DFT-PBEsol gives AlGa6N3As4 in #160 a N(E) within ~0.4 eV of EF of 0.283 states/eV per atom. DFT-PBEsol predicts that GaKBr6 in #1 (remark: doubtful) has an average electron effective mass of 1.93 m_0. DFT-PBEsol predicts that AuAgK2Se2 in #12 has an isotropic aggregate VS of 1.252 km s⁻¹ and a Debye characteristic temperature from elastic data of 135.7 K. Measurements on ZnO (P63mc) find a band gap of 3.37 eV (powder, 10 K, photoluminescence). WC gives rock-salt ZnO a computed minimum direct band gap of 2.295 eV.